Computed values

Compound  Space group  lab value  Method  Remark  Result
AgBiO2  P21/m  -  HSE06 hybrid DFT  -  calculated direct gap Eg^dir 2.83 eV
Ag2GaAlTe4  I-4  -  HSE06 hybrid DFT  -  calculated direct gap Eg^dir 1.61 eV; calculated band gap with SOC 1.39 eV; mass density 5.54 g/cm^3; E_compound − E_competing phases 1 meV per atom
1T-GeI2  -  band gap 2.59 eV (optical measurement)  HSE06 hybrid DFT  -  calculated direct gap Eg^dir 2.61 eV
HgO4Os  P2/c  -  HSE06 hybrid DFT  -  calculated direct gap Eg^dir 1.07 eV
Pr2CF2  P-3m1  -  HSE06 hybrid DFT  4f levels left out  calculated direct gap Eg^dir 1.54 eV
CuMnInSe3  Cm  -  HSE06 hybrid DFT  -  calculated direct gap Eg^dir 1.32 eV; calculated band gap with SOC 1.31 eV
La3O6Rh  P2_1/c  -  HSE06 hybrid DFT  -  calculated direct gap Eg^dir 3.51 eV; calculated band gap with SOC 3.41 eV; mass density 7.27 g/cm^3; E_compound − E_competing phases 93 meV per atom
BaO4Sn3  P-62c  -  r2SCAN meta-GGA  -  calculated direct gap Eg^dir 2.18 eV